First-principles data

SnGe3Se4 (Pm), -1.5% (001) biaxial strain by DFT-LDA (remark: doubtful: the gap is so narrow that the bands may be inverted) -> harmonic mean of the directional hole effective masses 0.332 m0
Pb2SSe (R-3m) by rev-vdW-DF2 -> relative energy vs. the Amm2 polymorph -46.98 meV per atom
rutile-type PdF2 by PW91 (remark: doubtful: it includes the strain energy of another functional's geometry) -> E_form -1.06 eV atom⁻¹ [measured: formation enthalpy = -495 kJ/mol (at 298 K, by solution calorimetry)]
PbMgSeTe (P3m1), at p = 4.5 GPa by WC -> harmonic mean of the directional hole effective masses 0.388 m0